Crystal, Symmetry, System, Functional, Remark, Result, experiment
AgAlS2, R3m, -, DFT (LDA), -, mean atomic volume 17.5 Å3/atom, AgAlS2 (P3m1): volume = 18.14 Å³/atom (diffraction)
NaH3NBr, P21, -, DFT-PBEsol, -, effective mass of electrons 0.42 m0, -
C28H20F4N6, P2_1/m, at 1.5 GPa, rVV10, -, mean atomic volume 9.2 Å3/atom, "C28H20F4N6 (P21/m) at ambient pressure: volume = 10.27 Å³/atom (150 K, diffraction)"
V2MoGe2Si4, C2, at 6 GPa, DFT-r2SCAN, doubtful: two programs disagree under PBEsol, 589 nm extinction coefficient 2.412, -
Cu6AgAuZn4, I4/mmm, -, DFT-r2SCAN, -, enthalpy of formation -0.06 eV atom⁻¹, -
B2 PuTe, -, -, mBEEF, -, electronic density of states near the Fermi level (within about 0.2 eV) 1.238 states/eV per atom; mean magnitude of the group velocity on the Fermi surface 1.152 10⁵ m/s; spin polarization around the Fermi energy 100 %; highest spin moment of any atom 5.733 Bohr magnetons, -
Fe3GaTl2, P4/mmm, -, MS-PBEl, doubtful: it includes the strain energy of another functional's geometry, enthalpy of formation 0.40 eV atom⁻¹, -
ordered AlBr1.5I1.5, P-6, at 3 GPa, r2SCAN+D3(BJ), -, lattice parameter along the a axis 6.791 Å; unit-cell parameter c 6.348 Å; density 4.417 g cm⁻³; average nearest-neighbour interatomic distance 2.336 Å; average Al-site bond length (3 nearest neighbors) 2.336 Å, -